First-principles data

According to HSEsol, BiVCl₆ (No. 148) (uniaxial strain ∥ [0001]: +2%, transverse dimensions constant) has a net magnetization of 0.25 μB per atom.
According to PET-OMat-S (machine-learned potential), Cs₂PdHgBr₆ (No. 139) (uniaxial strain ε = -2% along [100]) has a cell volume per atom of 36.5 Å³ per atom.
At the r²SCAN level, Cd₃BN₃ (No. 123) shows a calculated band gap Eg of 0.00 eV.
At the OFR2 level, L10 CoPt (P4/mmm) (-1.5% biaxial strain in the (001) plane) (remark: doubtful) shows an energy difference ΔE with respect to the unstrained lattice of 8.155 meV/atom.
At the PBEsol level, Fe8Ag (I4/mmm) (spins ferromagnetic) shows a calculated band gap Eg of 0.00 eV.
According to r2SCAN+rVV10, VW₂Se₆ (No. 162) has a formation energy from the elements of -0.50 eV atom⁻¹.
According to BLYP, CuAu₂In₂ (No. 164) has a DOS near EF (about ±0.2 eV) of 0.238 states/eV per atom.
According to r²SCAN, Sc₄AsTeSeS (No. 74) (Imma ordering, 50% unlike pairs) has a DOS near EF (about ±0.4 eV) of 0.463 states/eV per atom and an energy relative to the P2/m ordering of 0.873 meV/atom.
At the r²SCAN level, HfTa₃C₄ (No. 12) shows a cell volume per atom of 11.4 Å³ per atom.
According to PBEsol, Hg₅BeS₃Se₃ (No. 156) has a cell volume per atom of 25.2 Å³ per atom.
At the SOGGA level, B19 TiPd (Pmma) (-1% uniaxial strain along [001]) shows a DOS near EF (about ±0.2 eV) of 1.198 states/eV per atom, an average vF of 2.970 10⁵ m/s, an energy difference ΔE with respect to the unstrained lattice of 1.071 meV/atom and an applied uniaxial stress (σ > 0 for tension) of -1.904 GPa.
At the LDA level, phosphorus (No. 205) (3 GPa) shows a cell volume per atom of 13.7 Å³ per atom. Measurements on P (Cmce) at ambient pressure find a volume of 19.03 Å³/atom (293 K, diffraction).
According to TPSS, Li₅RuO₄ (No. 12) has a net magnetization of 0.30 μB per atom.
According to r²SCAN, Pb3MgHg2Te6 (Cmmm) (at 4 GPa) has an a-axis lattice constant of 6.193 Å, a b-axis length of 18.24 Å, a c lattice constant of 6.203 Å, a ρ_calc of 8.594 g cm⁻³, a mean nearest-neighbour distance of 2.984 Å and a shortest bond length from Te to its first coordination sphere of 2.839 Å.
According to MACE-MPA-0 (machine-learned potential), NiCo₂ (No. 227) (in the RhCo₂ lattice) has a longitudinal sound velocity vl (polycrystalline) of 5.398 km/s, a vt (polycrystal) of 2.847 km/s and a θD from the mean sound velocity of 411.4 K.
According to PET-OMat-S (machine-learned potential), CsTaCl3 (P63/mmc) has a GH of 13.79 GPa, a polycrystalline Young's modulus (Hill) of 35.16 GPa, a C11 of 42.73 GPa, a C12 of 21.78 GPa, a C13 of 9.49 GPa and a C33 of 68.58 GPa.
According to PBEsol, stannite Cu2ZnSiS4 (I-42m) has a median photon energy of the optical transitions of 5.331 eV.
According to HSE06, MoMg6 (Fm-3m) has a formation energy from the elements of 0.26 eV atom⁻¹.
According to SCAN, CsBiH (C2/m) (remark: doubtful: the gap is so narrow that the bands may be crossed or inverted) has a calculated minimum vertical band gap of 0.350 eV.
At the r²SCAN level, Co5Pd3 (R3m) (spins ferromagnetic) shows an a-axis lattice constant of 2.628 Å, a c lattice constant of 50.55 Å, a ρ_calc of 10.12 g cm⁻³ and a mean nearest-neighbour distance of 2.536 Å.
According to RPA@r2SCAN, carbon diselenide (No. 64) (3 GPa) has an enthalpy difference with respect to the P42/mnm structure of -32.24 meV/atom.
At the rVV10 level, C2H6Br5SeTa (Cmc21) (+0.8% biaxial strain in the (100) plane) shows a cell volume per atom of 19.8 Å³ per atom.
According to MACE-MPA-0 (machine-learned potential), Hf₂GaN (No. 166) has a B0 of 143 GPa.
According to r²SCAN, In3AsSb2 (P-3m1) (+0.8% uniaxial strain along [0001]) has a DOS near EF (about ±0.4 eV) of 0.494 states/eV per atom, an energy difference ΔE with respect to the unstrained lattice of 0.307 meV/atom and an applied uniaxial stress (σ > 0 for tension) of 0.447 GPa.
According to SevenNet-l3i5 (machine-learned potential), Pd₂CuSn (No. 123) (4 GPa) has a cell volume per atom of 15.4 Å³ per atom.
At the HSE06 level, La4Fe4AlGa (C2) (remark: doubtful) shows a formation energy from the elements of -0.06 eV atom⁻¹.
According to HSE06, ScCuSe2 (R-3m) has a B0 of 55 GPa.
At the PBEsol level, MgTaAu6 (P4/mmm) (+2.4% biaxial strain in the (100) plane, other dimensions held) shows a DOS near EF (about ±0.2 eV) of 0.637 states/eV per atom, an energy difference ΔE with respect to the unstrained lattice of 17.41 meV/atom and an average of the two in-plane principal stresses (tension taken as positive) of 6.333 GPa.
According to PBEsol, MnNi₂Ga₃ (No. 123) (remark: not the ground state) has a net magnetization of 0.00 μB per atom.
At the r²SCAN level, 211 MAX phase Nb₂AlC (uniaxial strain ε = +1.2% along [112̄0]) shows a cell volume per atom of 14.6 Å³ per atom.
According to r²SCAN, Fe₂Co₂Al₃Si (No. 123) (uniaxial strain ∥ [001]: +2%, transverse dimensions constant) has a net magnetization of 0.22 μB per atom.
At the r²SCAN level, Zn₂HgS₂Te (No. 119) shows a formation energy from the elements of -0.57 eV atom⁻¹.